BaCu3O4 (space group Cmmm) by r2SCAN -> magnetization M 0.00 Bohr magnetons per atom
Ge(SeO₃)₂ (space group P2₁/c) by r²SCAN+D4 -> heat of formation -1.16 eV per atom
CsMg₂P₃O₁₀ (space group Pbcn) by r2SCAN -> crystallographic density D_x 3.04 g cm⁻³, energy relative to competing phases -7 meV per atom, cohesive energy E_c 5.35 eV per atom
Ag₂HgSnTe₄ (silver mercury tin telluride) (space group I-4) by r²SCAN+rVV10 -> cell volume per atom 33.3 Å³ per atom
V₅CAs₃ (space group P6₃/mcm), (0001) face by BEEF-vdW, on RPBE's structures -> BEEF-vdW-computed energy of adsorption for CO -1.15 eV
YSc₃O₆ (yttrium scandium oxide) (space group Ia-3) by HSE06 -> theoretical minimum direct energy gap 5.48 eV, theoretical E_g^SOC 5.43 eV, crystallographic density D_x 4.22 g cm⁻³, energy relative to competing phases 33 meV per atom
Rb₂TiAs₂O₈ (space group Pnma) by r2SCAN -> crystallographic density D_x 3.44 g cm⁻³, energy relative to competing phases 42 meV per atom, cohesive energy E_c 4.71 eV per atom
AuAsSe (space group Pnma) by r2SCAN -> minimum site-exchange energy of two unlike atoms 0.87 eV
CuCrO2 (space group P63/mmc) by r²SCAN+U -> magnetization M 0.00 Bohr magnetons per atom
orthorhombic strontium cerate, (001) face by r2SCAN -> surface energy γ 0.92 J m-2
Ti3Ge2 (space group P4/mbm) by PBEsol -> magnetization M 0.00 Bohr magnetons per atom
FeNb₄S₈ (iron niobium sulfide) (space group P6₃/mmc) by r2SCAN -> elastic shear modulus 58 GPa, elastic modulus (E) 140 GPa
Ba₂ZnN₂ (barium zinc nitride) (space group I4/mmm) by r²SCAN+rVV10 -> heat of formation -0.66 eV per atom
Na₂Ge₃P₃ (space group C2/m) by the study of doping limits (r²SCAN, against HSE06's band edges) -> n-type doping limit below the conduction band minimum 0.36 eV, p-type pinning energy relative to the VBM 0.11 eV, higher of the two doping limits, each measured into the gap from its band edge 0.36 eV
intermetallic Nb₅Sn (space group P-3m1), (01-11) face by r2SCAN -> vacuum work function 3.77 eV
KLa₂NbO₆ (potassium lanthanum niobium oxide) (space group C2/m) by r2SCAN -> magnetization M 0.00 Bohr magnetons per atom
intermetallic Ca₂ZnGa₃ (space group Cm), interstitial C (Cᵢ) by r2SCAN -> binding energy of an extra carbon atom to the host lattice -2.02 eV, volume occupied by a single inserted C atom 8.6 Å³, change in total cell magnetisation on addition of one carbon atom 0.00 μ_B
M'-yttrium tantalate by r2SCAN -> elastic shear modulus 76 GPa, elastic modulus (E) 197 GPa [observed: YTaO4 (P2/c): Young's modulus = 182 GPa (film, nanoindentation)]
iron diboride (space group Pmmn) by r2SCAN -> heat of formation -0.11 eV per atom
ErInTe₂ (erbium indium telluride) (space group R-3m) by r²SCAN+rVV10 -> crystallographic density D_x 6.83 g cm⁻³, energy relative to competing phases 22 meV per atom
MnCo3Ge2 (space group P-3m1) by r2SCAN -> heat of formation -0.16 eV per atom
AcPtI (actinium platinum iodide) (space group P-3m1) by r2SCAN -> magnetization M 0.00 Bohr magnetons per atom
intermetallic PrPd₂In (space group P6₃/mmc) by r2SCAN -> cell volume per atom 21.6 Å³ per atom
cadmium pyroarsenate (space group C2/c) by r2SCAN -> heat of formation -1.42 eV per atom